compound; space group; system; method; remark; CBM depth below vacuum [eV]; observed
tetragonal Al3PAs2(100) surface; I-4m2; 9.9 Å thick; DFT-PBEsol; -; 4.72; -
trigonal Sr2CaF6(11-20) surface; P-3m1; 7.9 Å thick; PW91; -; 1.06; -
rhombohedral PbSb2Te4; R-3m; 2D sheet, layer count 2; rev-vdW-DF2; -; 4.58; -
trigonal Cs2PtC2(11-20) surface; P-3m1; 5.8 Å thick; DFT-r2SCAN; -; 0.31; -
tetragonal SrNi2As2(101) surface; I4/mmm; 3.8 Å thick; DFT-PBEsol; -; 4.64; -
monoclinic Na2CdSnSe4(010) surface; C2/m; 4.0 Å thick; DFT-PBEsol; -; 3.55; -
trigonal MgHgZn2S4(11-20) surface; P3m1; 3.9 Å thick; HSE06@PBE; -; 3.42; -
galena (PbS); Fm-3m; (001) surface, 14.8 Å film; PW91; -; 3.48; PbS (Fm-3m): electron affinity = 4.6 eV (300 K)
monoclinic AlGaAs2(010) surface; Cm; 9.9 Å thick; PBE+D3(BJ); -; 3.72; -
2H ε-GaSe; -; 2D sheet, layer count 4; HSE06@PBE; -; 3.73; GaSe (phase not stated): electron affinity = 3.35 eV
B2CS; -; 2D sheet; DFT-PBE; doubtful; 3.28; -
SiO2; -; (100)-cut slab, ≈8 Å thick, O → Se substitution at the outermost O sites; DFT-HSE06; -; 1.92; -
polar orthorhombic ZrO2(100) surface; -; 8.0 Å thick; DFT-PBE; doubtful: the cells may differ in a second way, such as a distortion that only some of them made, so their differences needn't come from the stated change; 3.40; ZrO2 (phase not stated): electron affinity = 2.5 eV
trigonal GaAlP2(11-20) surface; P3m1; 11.5 Å thick; SCAN; -; 4.00; -
MoSTe; -; neutral Te_S center in a sheet, cell size N_atoms = 36; DFT-HSE06; doubtful; 3.27; -
tetragonal ZrGeO4(001) surface; I4_1/a; 13.2 Å thick; optB88-vdW; -; 3.85; -
trigonal Pb2SnS2Se(11-20) surface; P3m1; 4.3 Å thick; DFT-PBE; -; 3.20; -
anticotunnite Na2S(001) surface; -; 16.6 Å thick; DFT-PBEsol; -; 2.04; -
WS2; P63/mmc; sheet, 2 layers; DFT-HSE06; -; 3.70; WS2 (R3m): electron affinity = 3.62 eV (film, 1 layer, inverse photoemission with UPS)
AlGa3N4; Cm; (010) surface, 4.7 Å film; HSEsol; -; 3.66; -
tetragonal TlGaTe2(100) surface; I4/mcm; 8.4 Å thick; DFT-PBEsol; -; 4.58; -
zinc-blende SiGe(110) surface; F-43m; 15.9-Å-thick slab passivated with hydrogen; DFT-PBEsol; -; 3.60; -
In2PAs; R3m; (11-20) surface, 4.2 Å film; PBEsol+D3; -; 3.48; -
rhombohedral Sc2OSeTe(11-20) surface; R3m; 5.5 Å thick; DFT-r2SCAN; -; 3.61; -
In2TeS; -; 2D sheet; LAK; doubtful; 3.85; -
trigonal WSSe; P-3m1; 2D sheet, layer count 3; HSEsol; doubtful; 4.26; -
tetragonal In3AsSb2(100) surface; I-4m2; 6.8 Å thick; DFT-PBEsol; -; 4.51; -
tetragonal Cu2S(001) surface; -; 13.0 Å thick; DFT-HSE06; -; 3.18; Cu2S (phase not stated): electron affinity = 4.3 eV
rhombohedral YAlO3(11-20) surface; R-3c; 8.0 Å thick; HSE06@PBE; -; 2.15; -
2H-WTe2; -; 2D sheet, layer count 3; HSE06@PBE; -; 3.42; -
orthorhombic BiSc2N3(010) surface; Immm; 9.6 Å thick; DFT-PBE; -; 2.18; -
Sc2Se2Te; -; 2D sheet; vdW-DF-cx; -; 4.61; -